DFT results

When NaAuTe (space group Cmcm, #63) is calculated with HSE06, the calculated smallest valence-to-conduction band separation at the same k-point is 2.60 eV, the ρ is 6.25 g cm⁻³ and the E_compound − E_competing phases is 20 meV per atom.
We ran HSE06 on ordered Cs0.2Na0.4Li0.4Cl (space group Amm2, #38) and found that its calculated smallest valence-to-conduction band separation at the same k-point is 6.29 eV.
We ran HSE06 on RbCdScSe3 (space group Cmcm, #63) and found that its calculated smallest valence-to-conduction band separation at the same k-point is 2.70 eV.
We ran HSE06 on HfTe4Cl6 (space group P-1, #2) and found that its calculated smallest valence-to-conduction band separation at the same k-point is 1.55 eV.
When Cs3AgO (space group P63/mmc) is calculated with HSE06, the calculated smallest valence-to-conduction band separation at the same k-point is 2.24 eV.
When NaTlS2 (space group R-3m, #166) is calculated with HSE06, the calculated smallest valence-to-conduction band separation at the same k-point is 1.72 eV.
When Ca5Sb3H (space group I4/mcm) is calculated with HSE06, the calculated smallest valence-to-conduction band separation at the same k-point is 1.42 eV, the calculated band gap with SOC is 0.72 eV, the ρ is 3.77 g cm⁻³ and the E_compound − E_competing phases is 50 meV per atom.
When MgSeI6 (space group P312, #149) is calculated with HSE06, the calculated smallest valence-to-conduction band separation at the same k-point is 1.95 eV.
When Bi4O7 (space group P212121) (no spin) is calculated with r2SCAN+rVV10, the calculated smallest valence-to-conduction band separation at the same k-point is 1.32 eV. In experiments on Bi4O7 (P-1), the band gap is 1.82 eV (powder, UV-vis diffuse reflectance).
When NaCu3O2 (space group Ibam) is calculated with HSE06, the calculated smallest valence-to-conduction band separation at the same k-point is 2.31 eV.
We ran optB86b-vdW on SnI2Cl6 (space group P-1, #2) and found that its calculated smallest valence-to-conduction band separation at the same k-point is 1.26 eV.
When strontium dihydride (space group Fm-3m, #225) is calculated with HSE06, the calculated smallest valence-to-conduction band separation at the same k-point is 4.05 eV, the ρ is 2.96 g cm⁻³ and the E_compound − E_competing phases is 19 meV per atom. Experiment gives SrH2 (orthorhombic, Pnma) a density of 3.26 g/cm³.
We ran HSE06 on manganese disulphide (space group Pnnm, #58) and found that its calculated smallest valence-to-conduction band separation at the same k-point is 1.24 eV.
We ran HSE06 on Mg3Co(CN)3 (space group P63/m, #176) and found that its calculated smallest valence-to-conduction band separation at the same k-point is 1.25 eV.
We ran r2SCAN+rVV10 on ordered Ba0.5Sr0.5TiO3 (space group Cm, #8) and found that its calculated smallest valence-to-conduction band separation at the same k-point is 2.77 eV. Measurements on Ba0.5Sr0.5TiO3 (alloy, Pm-3m) find a smallest direct gap of 3.96 eV (film, optical transmittance).
We ran HSE06 on Na3LuTiO5 (space group C2, #5) and found that its calculated smallest valence-to-conduction band separation at the same k-point is 5.03 eV and its ρ is 5.16 g cm⁻³.
When Sr6Si2NH (space group C2/m, #12) is calculated with HSE06, the calculated smallest valence-to-conduction band separation at the same k-point is 0.99 eV.
We ran HSE06 on SnBi2Po2Te2 (space group R-3m, #166) and found that its calculated smallest valence-to-conduction band separation at the same k-point is 0.42 eV.
When Ba2YPO6 (space group Fm-3m, #225) is calculated with HSE06, the calculated smallest valence-to-conduction band separation at the same k-point is 6.06 eV.
We ran HSE06 on ZnInPS (space group Pmn21, #31) and found that its calculated smallest valence-to-conduction band separation at the same k-point is 1.80 eV, its ρ is 4.39 g cm⁻³ and its E_compound − E_competing phases is 55 meV per atom.
When Lu2(CN2)3 (space group R-3c) is calculated with HSE06, the calculated smallest valence-to-conduction band separation at the same k-point is 5.50 eV.
When Y2ThC2Br2 (space group R-3m, #166) is calculated with HSE06+D3, the calculated smallest valence-to-conduction band separation at the same k-point is 0.35 eV, the ρ is 6.48 g cm⁻³ and the E_compound − E_competing phases is 14 meV per atom.
We ran HSE06 on Li5AgAs2 (space group P-4m2, #115) and found that its calculated smallest valence-to-conduction band separation at the same k-point is 1.60 eV, its ρ is 4.10 g cm⁻³ and its E_compound − E_competing phases is 25 meV per atom.
We ran HSE06 on Ba(N3)Cl (space group I-4m2) and found that its calculated smallest valence-to-conduction band separation at the same k-point is 5.65 eV.
We ran HSE06 on CsSeO2F (space group P21/m, #11) and found that its calculated smallest valence-to-conduction band separation at the same k-point is 4.91 eV.
When scandium(III) phosphate (space group Cmcm, #63) is calculated with HSE06, the calculated smallest valence-to-conduction band separation at the same k-point is 6.17 eV.
When Sr2La2P3H (space group R-3m, #166) is calculated with HSE06, the calculated smallest valence-to-conduction band separation at the same k-point is 1.15 eV, the ρ is 4.19 g cm⁻³ and the E_compound − E_competing phases is 55 meV per atom.
When (H3O)GeCl3 (space group R3, #146) is calculated with HSE06, the calculated smallest valence-to-conduction band separation at the same k-point is 5.34 eV.
When KLaS2 (space group P63/mmc) is calculated with HSE06, the calculated smallest valence-to-conduction band separation at the same k-point is 3.72 eV.
When thorium oxide sulfide (space group P4/nmm, #129) is calculated with HSE06, the calculated smallest valence-to-conduction band separation at the same k-point is 2.00 eV, the ρ is 8.80 g cm⁻³ and the E_compound − E_competing phases is -107 meV per atom. In the lab, it shows an optical gap of 2.22 eV (at an unstated temperature, by optical absorption, on a single crystal) and a density of 8.78 g/cm³ (PbFCl type, X-ray density).
When ordered CaMn2As1.5P0.5 (space group P4mm, #99) is calculated with HSE06, the calculated smallest valence-to-conduction band separation at the same k-point is 0.95 eV.
When AuC4N3 (space group P21/m, #11) is calculated with HSE06, the calculated smallest valence-to-conduction band separation at the same k-point is 3.50 eV.